Computed values

When the (100) surface plane of Ca-Pt-Al compound CaPtAl [P4/nmm] (10.5 Å film) is calculated with rev-vdW-DF2 (remark: doubtful: it includes the strain energy of another functional's geometry), the surface formation energy is 1.18 J/m^2.

We ran PBEsol on the Ti-Ir compound TiIr3 [P6_3/mmc] and found that its V/N is 14.1 Å3/atom. Experiment gives TiIr3 (Pm-3m) a volume of 14.36 Å³/atom (diffraction).

We ran r²SCAN+rVV10+SOC on the (11-20) surface of GaAlAs2 [P-3m1] (5.6 Å film) (remark: doubtful: the cell's symmetry or starting geometry may have kept it from a lower structure) and found that its work function is 5.39 eV.

We ran r²SCAN on the (100) surface plane of strontium manganese iridium phosphide (SrMnIrP2) [I-4m2] (7.9 Å film) and found that its net magnetization is 0.55 μB/atom.

We ran HSE06 on the (010) surface plane of gold gallium selenide (AuGaSe2) [Pna2_1] (12.8 Å film) and found that its calculated energy gap is 2.53 eV.

When the Fe_Ru defect in Ti-Ta-Ru-Al compound Ti2TaRu4Al [P4/mmm] (1 in 16) is calculated with HSE06, the substitution energy is 2.13 eV.

When a two-dimensional structure of Tl2O2ClBr [Pmm2] (3 layers) is calculated with PBEsol+D3 (remark: doubtful), the E_vac − E_CBM is 6.96 eV.

When a two-dimensional structure of Hf2ZrS2Se4 [C2/m] (1 layer) is calculated with r²SCAN+D3(BJ) (remark: doubtful), the CBM effective mass is 0.39 m_e.